r2SCAN+D3(BJ)-ATM predicts that ordered Mg0.2Cd0.4Zn0.4Se in #160 has a formation energy of -0.90 eV/atom.

PET-OMat-S (machine-learned potential) predicts that Rb2HgGeSe4 in #82 has a formation energy of -0.70 eV/atom.

AM05 gives iridium diphosphide (IrP2) in #14 (remark: doubtful: it includes the strain energy of another functional's geometry) a formation energy of -0.79 eV/atom.

r2SCAN meta-GGA gives 9R-BaRuO3 in R-3m a formation energy of -2.06 eV/atom.

HSE06 hybrid DFT predicts that La2CuNiRu2Ge4 in #21 has a formation energy of -0.66 eV/atom.

SG4 predicts that InSnTe in #166 (remark: doubtful: it includes the strain energy of another functional's geometry) has a formation energy of -0.14 eV/atom.

PET-OMAD-S (machine-learned potential) predicts that ordered Ta0.5Nb0.5MoS3.5Se0.5 in #8 (remark: doubtful: it includes the strain energy of another functional's geometry) has a formation energy of -1.03 eV/atom.

HSE06 hybrid DFT predicts that La6RhTe2 in #189 (remark: doubtful: it includes the strain energy of another functional's geometry) has a formation energy of -1.04 eV/atom.

mBEEF gives cadmium stannate (Cd2SnO4) in #12 (remark: doubtful: it includes the strain energy of another functional's geometry) a formation energy of -1.44 eV/atom.

HSE06+D3(BJ) gives InSb2Te4 in R-3m (remark: doubtful: it includes the strain energy of another functional's geometry) a formation energy of -0.16 eV/atom.

r2SCAN+rVV10 gives β′-Mg9Si5 a formation energy of -0.13 eV/atom.

HSE06 hybrid DFT predicts that ScS in P63/mmc (remark: doubtful: it includes the strain energy of another functional's geometry) has a formation energy of -2.00 eV/atom. Experiment gives ScS (Fm-3m) a formation enthalpy of -413 kJ/mol (powder, 298 K, mass-loss Knudsen effusion).

BEEF-vdW predicts that Sr4Zn in #87 (remark: doubtful: it includes the strain energy of another functional's geometry) has a formation energy of -0.08 eV/atom.

DFT (PBEsol) gives ordered Hf1.5Zr0.5Au2In in #38 a formation energy of -0.53 eV/atom.

DFT-LDA gives ordered Ba2SrAl0.5Ga0.5O in #139 a formation energy of -1.29 eV/atom.

DFT (PBEsol) gives CoCuPt2NiAl5 in #38 a formation energy of -0.66 eV/atom.

PET-MAD-S 1.6 (machine-learned potential) predicts that CaPdGe2 in #63 has a formation energy of -0.62 eV/atom.

DFT-LDA gives Co5Al3 in Cmmm (remark: doubtful: it includes the strain energy of another functional's geometry) a formation energy of -0.40 eV/atom.

r2SCAN+D3(BJ)-ATM gives Ag2In2GeO6 in #12 a formation energy of -1.35 eV/atom.

r2SCAN meta-GGA predicts that Ta5Nb3 in P4/mmm has a formation energy of 0.00 eV/atom.

MACE-MPA-0 (machine-learned potential) predicts that AlInBi4Se8 in P2/m has a formation energy of -0.42 eV/atom.

HSE06 hybrid DFT predicts that Hf6CN in #163 has a formation energy of -0.74 eV/atom.

r2SCAN meta-GGA predicts that ordered In0.8Ga0.2Te0.6Se0.4 in #160 (remark: doubtful: it includes the strain energy of another functional's geometry) has a formation energy of -0.40 eV/atom.

r2SCAN meta-GGA gives ordered SrYAuSe0.5S2.5 in #6 a formation energy of -1.77 eV/atom.

PBEsol+D3(BJ) gives Al3In2P3Sb2 in Imm2 (remark: doubtful: it includes the strain energy of another functional's geometry) a formation energy of -0.19 eV/atom.

r2SCAN meta-GGA gives Sc8Co6GaGe in #139 (remark: doubtful: it includes the strain energy of another functional's geometry) a formation energy of -0.43 eV/atom.

HSE06 hybrid DFT predicts that ordered In0.75Al0.25As0.5Sb0.5 in #156 (remark: doubtful: it includes the strain energy of another functional's geometry) has a formation energy of -0.28 eV/atom.

r2SCAN+D3(BJ) predicts that Ga2AlB5N8 in #160 has a formation energy of -0.84 eV/atom.

DFT-LDA gives NbRh in Pmma (remark: doubtful: it includes the strain energy of another functional's geometry) a formation energy of -0.39 eV/atom.

HSE06 hybrid DFT predicts that Pd8Si2S in #12 (remark: doubtful: it includes the strain energy of another functional's geometry) has a formation energy of -0.62 eV/atom.

PET-OMAD-S (machine-learned potential) gives Hf4AlP in #124 a formation energy of -0.68 eV/atom.

PET-OMat-S (machine-learned potential) predicts that LiBaGaP2 in #12 has a formation energy of -0.79 eV/atom.